Calculated properties

Task: estimate the PBEsol result for InCuGa2O4 (P-6m2, #187) (-0.8% biaxial strain in the (10-10) plane).
Answer: ΔE vs. the undeformed cell 1.908 meV atom⁻¹ and mean in-plane stress σ∥ (positive = tensile) -3.020 GPa

Q: What does PBE+D3 give for Al4PAs2Sb (Pm, #6)?
A: The orientationally averaged effective hole mass (harmonic average) is 0.365 m0.

Q: What does HSE06 give for BSbO4 (I-4, #82)?
A: The computed VBM–CBM gap is 4.56 eV.

Q: What does PBE give for a sheet of Ge2PBr (-2.4% biaxial strain in its plane)?
A: The computed Eg (direct) is 1.349 eV.

Task: estimate the GFN1-xTB (tight binding) result for HfSi3C4 (Pm, #6) (at 3 GPa) (remark: doubtful: it relaxed to a cell whose proportions differ from the given one's by over 8%).
Answer: electronic DOS in a window of about ±0.2 eV centered on the Fermi energy 0.396 states/eV per atom

Task: estimate the PET-OMAD-S+D3(BJ) (machine-learned potential) result for InAlPSb (Pmm2, #25) (remark: without LO-TO splitting).
Answer: highest-frequency Γ mode without LO–TO splitting 396 1/cm

Task: estimate the PET-OMat-S (machine-learned potential) result for B2 MnAu (Pm-3m, #221).
Answer: V/N 16.6 Å³ per atom

Task: estimate the PBEsol result for niobium(III) nitride (Fm-3m, #225).
Answer: density 8.463 g cm⁻³, ⟨dNN⟩ 2.189 Å, unit-cell edge length a 4.378 Å and ⟨d⟩ from the Nb site to its 6 NNs 2.189 Å
Measurements on it find a density of 8.43 g/cm³ (B1 (NaCl)) and a = 4.39 Å (cubic, 298 K).

Q: What does LDA give for Ge2OF5 (C2/m, #12)?
A: The electron effective mass m* is 0.60 m0.

Task: estimate the PBEsol result for Fe2PtNi (Pmm2, #25).
Answer: unit-cell edge length a 3.616 Å, b 3.652 Å, c lattice constant 11.03 Å, density 12.50 g cm⁻³ and ⟨dNN⟩ 2.564 Å

Task: estimate the MACE-MPA-0 (machine-learned potential) result for SiGe (I-4m2, #119) (+1% uniaxial strain along [110]) (remark: without LO-TO splitting).
Answer: highest-frequency Γ mode without LO–TO splitting 412 1/cm
Measurements on Si0.5Ge0.5 (diamond-type random alloy, Fd-3m) find a highest zone-centre phonon of 490 cm⁻¹ (film, 300 K, Raman scattering).

Task: estimate the LDA result for PtNiAl4 (I422, #97).
Answer: electronic DOS in a window of about ±0.2 eV centered on the Fermi energy 0.401 states/eV per atom